DFT results

crystal & symmetry & system & functional & remark & result & experimental value \\
\hline
rhombohedral chromium(III) bromide & - & - & rev-vdW-DF2 & - & net magnetization 0.75 Bohr magnetons per atom & saturation moment per atom 0.7125 μB (single crystal, 2 K, magnetometry) \\
ordered Mg$_{0.5}$Zn$_{0.5}$O & P$\bar{3}$m1, no. 164 & neutral V$_\text{O}$ (next to 6 Zn), 48-atom simulation cell & HSE06@PBE & - & computed largest spacing between adjacent energy levels near the Fermi level 1.934 eV; computed energy separation between the highest filled and lowest empty states 1.934 eV & Mg0.5Zn0.5O (alloy, P63mc): band gap 4.5 eV (film) \\
ScSbSe2Te & R3m & sheet, 2 layers & PBE+D3(BJ) & - & cleavage energy E$_{cl}$ 0.72 J m-2 & - \\
NbTi & Cmmm & (100) surface, 6.4 Å film & rev-vdW-DF2 & - & WF 3.77 eV & - \\
PdNi & R-3m & (10-10) surface, 5.4 Å film & GGA-PBEsol & - & γ$_{surf}$ 2.06 J m-2 & - \\
BAs (boron monoarsenide) & Fmm2, no. 42 & free-standing 2D crystal, 2L & rVV10 & doubtful: the cell's symmetry or starting geometry may have kept it from a lower structure & vertical height h between the lowest and highest atoms 3.918 Å; average interlayer spacing 3.913 Å & - \\
Cl$_{3}$K$_{2}$Na & P$\bar{3}$m1, no. 164 & Ba$_\text{K}$, site fraction 1/8 & GGA-PBEsol & - & energy of substitution 0.96 eV & - \\
In2AlSb3 & I-4m2 & Ge substituting for In, 10% Ge & r²SCAN & - & unit-cell edge length a 4.533 Å; cell parameter along the c axis 19.32 Å; average distance from the impurity site to the 4 nearest atoms 2.738 Å; relative change in volume per atom -0.326 % & - \\
ordered Hf$_{0.5}$Ti$_{0.5}$Si$_{2}$ & P2/c, no. 13 & (001) surface, d$_{slab}$ = 8.4 Å & GGA-PBEsol & - & density of states within about 0.2 eV of the Fermi energy 0.541 states/eV per atom & - \\
ordered NaTa$_{0.5}$Nb$_{0.5}$O$_{3}$ & R$\bar{3}$, no. 148 & neutral Na$_\text{Ta}$, 40-atom simulation cell & GGA-PBE & - & net spin magnetic moment per cell 4 μB; largest local magnetic moment (spin contribution) 0.377 μB & - \\
Al$_{2}$InN$_{3}$ & - & thin (11$\bar{2}$0)-oriented layer, ~10 Å thick, indexed on the ordered crystal's axes, outermost In replaced by Ga & GGA-PBE & - & E$_{vac}$ − E$_{CBM}$ 4.12 eV & - \\
ordered PbS$_{0.5}$Se$_{0.5}$ & R$\bar{3}$m, no. 166 & (11$\bar{2}$0) surface, d$_{slab}$ = 4.2 Å & WC & - & ionization potential (IP) 4.69 eV & - \\